DFT results

GeSe$_{2}$ (germanium(IV) selenide) (space group I-42d, tetragonal) (+2.4% biaxial strain parallel to (001), zero out-of-plane strain) was studied in evGW@r²SCAN, where its calculated bandgap equals 3.5 eV. When unstrained GeSe2 (P21/c) is measured, the band gap is 2.74 eV (at an unstated temperature). Sr$_{2}$SeI$_{2}$ (space group P-3m1, trigonal) was studied in r²SCAN+D3(BJ), where its photon energy at which the absorption coefficient reaches 10 μm⁻¹ equals 4.009 eV, its optical reflectance for 589 nm light equals 12.73 %, its refractive index at 589 nm equals 2.110, its extinction coefficient at 589 nm equals 0.000, its refractive index at 193 nm equals 2.402 and its extinction coefficient at 193 nm equals 1.401. HgAg$_{2}$SiS$_{4}$ (space group Pmn2$_{1}$, orthorhombic) (-4.5% biaxial strain parallel to (001), zero out-of-plane strain) was studied in HSE06, where its photon energy at which the absorption coefficient reaches 10 μm⁻¹ equals 3.442 eV, its optical reflectance for 589 nm light equals 19.69 %, its refractive index at 589 nm equals 2.596, its extinction coefficient at 589 nm equals 0.015, its refractive index at 193 nm equals 2.532 and its extinction coefficient at 193 nm equals 1.378. C$_{3}$H$_{6}$Te (space group P2$_{1}$/c, monoclinic) was studied in r²SCAN+D4, where its formation energy per atom equals 0.0 eV per atom. Within r²SCAN, V$_{2}$Hf$_{2}$SiGe (space group Fmm2, orthorhombic) is found to have a mass density of 9.610 g/cc and an avg. NN distance r$_{NN}$ of 2.617 Å. Within SevenNet-0 (machine-learned potential), LiTiZr2O6 (space group I4/m) is found to have a lowest optical phonon frequency at Γ (imaginary shown as negative) of -287.2 cm^-1. TaRh2Al (space group P4/mmm) (-1% uniaxial strain along [110]) was studied in HSE06, where its atomic volume equals 14 A^3/atom. Pt$_{8}$TaZr (space group Cmmm, orthorhombic) was studied in r²SCAN, where its mass density equals 19.06 g/cc, its avg. NN distance r$_{NN}$ equals 2.804 Å, its lattice constant a equals 3.981 Å, its lattice constant b equals 20.15 Å, its c-axis lattice parameter equals 3.981 Å and its average distance from the Pt site to its 12 nearest neighbors equals 2.830 Å. Within r²SCAN, SnC (tin monocarbide) (space group R3m, rhombohedral) is found to have a formation energy per atom of 0.7 eV per atom. Within G0W0+BSE, Rb3SF (space group Pm-3m) is found to have a median energy of optical excitations of 6.218 eV. Nb$_{5}$TaP$_{6}$ (space group Amm2, orthorhombic) ((100)-plane biaxial strain: -1%) was studied in SCAN, where its DOS near E$_{F}$ (about ±0.4 eV) equals 0.268 states/eV per atom. CaB$_{2}$O$_{3}$F$_{2}$ (space group P31m, trigonal) was studied in HSE06, where its B$_{0}$ equals 77 GPa. Zn$_{2}$GeSiN$_{4}$ (space group I-42m, tetragonal) was studied in PET-OMat-S (machine-learned potential), where its B$_{0}$ equals 179 GPa. Within MS0, Pb$_{2}$Sb$_{2}$S$_{3}$Po$_{2}$ (space group P-3m1, trigonal) (remark: doubtful: it includes the strain energy of another functional's geometry) is found to have a formation energy per atom of -0.2 eV per atom. Within r²SCAN, In$_{8}$Rh$_{4}$Pd$_{2}$SrBa (space group P2/m, monoclinic) is found to have an average distance from the Pd site to its 14 nearest neighbors of 2.954 Å. KCN (potassium cyanide) (space group R3m, rhombohedral) (under 10 GPa) was studied in PBEsol, where its atomic volume equals 14 A^3/atom.